At the r²SCAN level, NbVC₂ (space group I4₁/amd, tetragonal) shows a net spin moment of 0.00 Bohr magnetons per atom.

At the r2SCAN+D4 level, H6Si2O (space group P21) shows an enthalpy of formation of -0.46 eV atom⁻¹.

At the r²SCAN level, Sc₃Ni₂Cu₅Zn₄ (space group R-3m, rhombohedral) shows a net spin moment of 0.00 Bohr magnetons per atom.

At the GGA-PBE level, Pb₇S₂Br₁₀ (space group Pm, monoclinic) (nonmagnetic calculation) shows an enthalpy of formation of -0.82 eV atom⁻¹.

In experiments on Li2CO3 (C2/c), the bulk modulus is 31.5 GPa (powder, high-pressure neutron diffraction). At the r²SCAN level, Li₂CO₃ (space group Cc, monoclinic) shows a bulk modulus B of 36 GPa.

According to r²SCAN, RbLuInF7 (space group Cc) has a net spin moment of 0.00 Bohr magnetons per atom.

Measurements on InS (Pnnm) find a formation enthalpy of -138.1 kJ/mol, or -0.7157 eV/atom (298.15 K). At the the RPA on formation and cohesion (on PBEsol's orbitals) level, InS (space group Pnnm, orthorhombic) (remark: from fcc In) shows a compound formation energy from RPA total energies of -0.64 eV atom⁻¹.

According to HSE, La₂SeS₂ (space group Pnma, orthorhombic) has a computed band-gap energy of 1.65 eV.

At the r²SCAN level, LiCoGe (space group P4/nmm) shows a net spin moment of 0.00 Bohr magnetons per atom.

At the an optimally tuned hybrid with spin-orbit coupling level, NaCuTe (space group I4mm, tetragonal) shows a computed band-gap energy of 1.99 eV.

At the r2SCAN+rVV10 level, Cu₂PdCl₄ (space group P2₁/c, monoclinic) shows a computed band-gap energy of 0.22 eV.

According to r²SCAN, CdSi₄P₄Cl₂ (space group P-3m1, trigonal) has a D_calc of 2.80 g/cm^3, a signed distance to the hull of all other phases (positive above) of 28 meV atom⁻¹ and an energy of cohesion of 3.74 eV atom⁻¹.

According to GGA-PBE, RbLiZnS₂ (space group I-4m2, tetragonal) has a V/N of 22.3 A^3/atom.

According to HSE, NaZrSbO (space group P4/nmm) has a computed minimum direct band gap of 0.76 eV.

According to r2SCAN+U, Bi₂FeGaO₆ (space group C2/m, monoclinic) has an enthalpy of formation of -1.63 eV atom⁻¹.

According to HSE, Tl4Ag2Se3 (space group C2/m) has a computed minimum direct band gap of 0.30 eV.

According to G0W0@r2SCAN, Ba2AuN (space group R-3m) (start: r²SCAN) has a lowest direct Eg^QP (G0W0 from r2SCAN) of 0.99 eV and a smallest vertical gap minus band gap by single-shot GW on r2SCAN orbitals of 0.04 eV.

At the GGA-PBE level, K₂SrCaBi₂ (space group P-4m2, tetragonal) shows a net spin moment of 0.00 Bohr magnetons per atom.

According to r2SCANh, CsAlTiO₄ (space group F-43m, cubic) has a computed minimum direct band gap of 5.90 eV, a D_calc of 3.29 g/cm^3 and a signed distance to the hull of all other phases (positive above) of 5 meV atom⁻¹.

At the r²SCAN level, Hf₃GeO₈ (space group I-42m, tetragonal) shows a net spin moment of 0.00 Bohr magnetons per atom.

At the r²SCAN level, Lu₂C (space group R-3m, rhombohedral) shows a bulk modulus B of 78 GPa.

According to r2SCAN+rVV10, Mg₂CrPSe (space group P4/nmm, tetragonal) has a V/N of 17.7 A^3/atom.

At the GGA-PBE level, Cs₂Pt₃Se₄ (space group Fmmm, orthorhombic) shows a D_calc of 6.85 g/cm^3, a signed distance to the hull of all other phases (positive above) of -21 meV atom⁻¹ and an energy of cohesion of 3.89 eV atom⁻¹.

According to HSE, Rb₂HgNiCl₆ (space group I4/mmm, tetragonal) has a V/N of 26.8 A^3/atom.

At the GGA-PBE level, Mn₂Hf₂Ta₂O₁₁ (space group C2/m, monoclinic) shows a D_calc of 7.14 g/cm^3 and an energy of cohesion of 6.90 eV atom⁻¹.

At the r²SCAN level, PbGeF6 (space group R-3m) shows a decomposition energy per F₂ released of 6.91 eV per molecule and a weight fraction released as F₂ in the first step of 19.3 %.

At the r²SCAN level, EuZr4S5 (space group P63/mmc) shows an enthalpy of formation of -1.90 eV atom⁻¹.

According to HSE, Li₄Mg₃HgAs₄ (space group P-43m, cubic) has a computed minimum direct band gap of 1.41 eV.

At the r²SCAN level, NaMn₂AsTe (space group P4mm, tetragonal) shows a D_calc of 4.17 g/cm^3 and an energy of cohesion of 3.19 eV atom⁻¹.

According to r²SCAN, Bi₃O₃(BO₃) (space group R-3, rhombohedral) has a net spin moment of 0.00 Bohr magnetons per atom.

At the r²SCAN level, NaGaH₄ (space group C222₁, orthorhombic) shows a computed band-gap energy of 5.26 eV.

According to r2SCAN+D4, (SeCl₃)(SeO₃Cl) (space group P3, trigonal) has a V/N of 26.6 A^3/atom.